DFT results

C12H10CuN12 (P-1, no. 2), +1.5% biaxial strain in the (001) plane, other dimensions held by r2SCAN+D4 -> largest atomic spin magnetic moment 0.679 Bohr magnetons
monoclinic NiWO4, at 8 GPa by HLE17 -> largest atomic spin magnetic moment 1.596 Bohr magnetons [experimental value: NiWO4 (P2/c) at ambient pressure: ordered moment 2.25 μB (single crystal, for Ni, single-crystal neutron diffraction)]
Pb2MnMoO6 (I4/m, no. 87) by HSE (remark: doubtful) -> largest atomic spin magnetic moment 3.666 Bohr magnetons
MgCdCoAs2O8 (P1, no. 1), +1.6% biaxial strain in the (001) plane, other dimensions held by GGA-PBEsol -> largest atomic spin magnetic moment 2.582 Bohr magnetons, strain energy 3.580 meV atom⁻¹, mean biaxial stress (tension positive) 3.112 GPa
Na12Li2Mn2O9 (P-3, no. 147) by PBE+U -> largest atomic spin magnetic moment 4.510 Bohr magnetons
NiPS3 (C2/m) by mBJ -> largest atomic spin magnetic moment 1.515 Bohr magnetons [experimental value: ordered moment 1.05 μB (for Ni, by neutron diffraction)]
MgMnW2O8 (P2, no. 3), spins 120° spiral by HSE -> largest atomic spin magnetic moment 4.512 Bohr magnetons, energy difference ΔE with respect to the FM-initialised solution -4.697 meV per Mn atom
Na6CrS4 (P63mc, no. 186), spins alternating (0001) planes by SCAN+rVV10 -> largest atomic spin magnetic moment 3.544 Bohr magnetons